DFT results

Cs2GdAgCl6 (space group Fm-3m) by PBE+U -> maximum site-projected spin moment 6.850 μB
CoCu3Al6 (space group P3m1) by GGA-PBE -> maximum site-projected spin moment 0.000 μB
Sr3V2IrO9 (space group C2/c) by PBE+U -> maximum site-projected spin moment 0.960 μB
SbFeO2F2 (space group C2/c), at 8 GPa by LDA -> maximum site-projected spin moment 3.803 μB
chromium(III) vanadate-III by SCAN (remark: not the ground state) -> maximum site-projected spin moment 2.794 μB; vs measured: ordered moment = 2.1 μB (powder, for Cr, 4.2 K, low-resolution neutron diffraction)
NiMn (space group P4/mmm), +0.75% uniaxial strain along [001] by GGA-PBEsol -> maximum site-projected spin moment 2.676 μB, E(ε) − E(0) 0.322 meV per atom, uniaxial stress (+ tensile, − compressive) 1.484 GPa
cubic SrVO3 (space group Pm-3m), spins alternating (001) planes by GGA-PBEsol (remark: doubtful) -> maximum site-projected spin moment 0.143 μB
MnS (space group P63/mmc), at 10 GPa by HSE06 -> maximum site-projected spin moment 3.896 μB; vs measured: MnS (α, Fm-3m) at ambient pressure: ordered moment = 5 μB (for Mn, low temperature, neutron diffraction)
InFe3O6 (space group R3), -1.5% biaxial strain in the (0001) plane by LDA -> maximum site-projected spin moment 3.719 μB
SrMgCr4O8 (space group Imm2) by PBE+U -> maximum site-projected spin moment 2.970 μB
Sr2Cr2SiO7 (space group P21) by r²SCAN -> maximum site-projected spin moment 2.810 μB
HfVSe4 (space group P2/m), +1.5% biaxial strain in the (100) plane by PBE+D3(BJ) -> maximum site-projected spin moment 1.265 μB, E(ε) − E(0) 3.729 meV per atom, mean biaxial stress (tension positive) 1.864 GPa